Calculated properties

## BiCrO3 in Cmcm
r2SCAN+U results
computed electronic band gap: 2.11 eV
observed: BiCrO3 (monoclinic distorted perovskite, C2/c): band gap = 1.4 eV (powder, soft X-ray emission and absorption)

## RbLaF4 in I41/amd, No. 141
hybrid DFT (HSE06) results
computed electronic band gap: 9.02 eV

## CdB2O4 in C2/c
hybrid DFT (HSE06) results
computed electronic band gap: 5.15 eV

## NaLuO2 in R-3m, No. 166
hybrid DFT (HSE06) results
computed electronic band gap: 5.69 eV

## Li2IrAuZn2 in P-3m1
DFT (r2SCAN) results
computed electronic band gap: 0.00 eV

## Rb2Ge2O3 in I213
an optimally tuned hybrid with spin-orbit coupling results
computed electronic band gap: 3.50 eV

## K2Ag2HfTe4 in C222, No. 21
hybrid DFT (HSE06) results
computed electronic band gap: 1.99 eV

## LiBaSb in Pnma, No. 62, start: r²SCAN
GW (G0W0@r2SCAN) results
computed electronic band gap: 1.38 eV

## Cs2YInCl6 in Fm-3m, No. 225
r2SCAN+rVV10 results
computed electronic band gap: 3.34 eV

## Li2MgCdAs2 in P-4m2
r2SCANh results
computed electronic band gap: 1.80 eV

## Sr2CaWO6 in P21/c
hybrid DFT (HSE06) results
computed electronic band gap: 4.70 eV
observed: band gap = 3.51 eV (double perovskite, powder, optical gap quoted from earlier work)

## SrMgC4 in R32, No. 155
DFT (r2SCAN) results
computed electronic band gap: 2.64 eV

## potassium hexachloroplumbate(IV) (K2PbCl6) in Fm-3m, No. 225
DD-r2SCANH with spin-orbit coupling results
computed electronic band gap: 4.03 eV

## TlCaI3 in R3c, No. 161
DD-r2SCANH with spin-orbit coupling results
computed electronic band gap: 4.70 eV

## AgBaErS3 in C2/m, No. 12
hybrid DFT (HSE06) results
remark: 4f levels left out
computed electronic band gap: 1.76 eV

## Hg3In2Te4 in C2/c, No. 15
hybrid DFT (HSE06) results
computed electronic band gap: 0.99 eV